{"compound": "ordered Sc0.6Ga0.4N", "space_group": "C2/m, No. 12", "method": "DFT (PBE)", "average volume per atom [Å³/atom]": 10.9}
{"compound": "NaLiClBr", "space_group": "R3m, No. 160", "system": "under uniaxial strain of -1.5% in the [0001] direction", "method": "MS2", "remark": "doubtful", "directionally averaged hole effective mass (harmonic mean) [m_0]": 1.121}
{"compound": "InAl3O6", "space_group": "R3", "method": "DFT (PBEsol)", "theoretical minimum direct band gap [eV]": 3.720}
{"compound": "Au4Cu2Pd3In3", "space_group": "P3m1, No. 156", "method": "r2SCAN meta-GGA", "electronic density of states near the Fermi level (within about 0.4 eV) [states/eV per atom]": 0.404}
{"compound": "HfTiV2O8", "space_group": "Cm", "method": "DFT (PBEsol)", "theoretical band gap Eg [eV]": 0.15}
{"compound": "zinc-blende ZnSe", "space_group": "F-43m", "system": "+1% biaxial strain in the (001) plane", "method": "DFT (PBE)", "average volume per atom [Å³/atom]": 23.7, "experimental value": "unstrained ZnSe (F-43m): volume 22.55 Å³/atom (diffraction)"}
{"compound": "InGaN2", "space_group": "P3m1", "system": "P3m1 order with 12% unlike pairs", "method": "MACE-MPA-0+D3(BJ) (machine-learned potential)", "energy difference ΔE with respect to the P3m1 arrangement having 25% dissimilar-atom pairs [meV/atom]": 5.151}
{"compound": "In4TeSeS2", "system": "nanosheet, +2% in-plane uniaxial strain perpendicular to the shortest lattice vector", "method": "HSE06@PBE", "theoretical minimum direct band gap [eV]": 1.966}
{"compound": "simple cubic Ge", "method": "GFN1-xTB (tight binding)", "average volume per atom [Å³/atom]": 19.8, "experimental value": "Ge (Fd-3m): volume 22.64 Å³/atom (298 K, diffraction)"}
{"compound": "KCrS2", "space_group": "R-3m", "system": "spins alternating (10-10) planes", "method": "r2SCAN meta-GGA", "total magnetic moment per atom [μB per atom]": 0.00}
{"compound": "CuCo7", "space_group": "P4/mmm, No. 123", "method": "DFT (PBEsol)", "formation energy [eV atom⁻¹]": 0.07}
{"compound": "spinel CdIn2O4", "system": "+2.25% (110) biaxial strain", "method": "r2SCAN meta-GGA", "electron effective mass m* [m_0]": 0.18}
{"compound": "BiIn3O6", "space_group": "R3, No. 146", "method": "LDA (VWN)", "theoretical minimum direct band gap [eV]": 2.295}
{"compound": "ScZnInO4", "space_group": "R3m", "method": "MACE-MPA-0+D3(BJ) (machine-learned potential)", "C44 [GPa]": 47.02}
{"compound": "wolframite-type ScNbO4", "space_group": "P2/c", "system": "+1% biaxial strain in the (001) plane", "method": "PET-OMAD-S (machine-learned potential)", "average volume per atom [Å³/atom]": 11.6}
{"compound": "Ge2As2Te5", "space_group": "P-3m1, No. 164", "system": "-2.4% (0001) biaxial strain", "method": "HSE06@PBE", "theoretical band gap Eg [eV]": 0.28}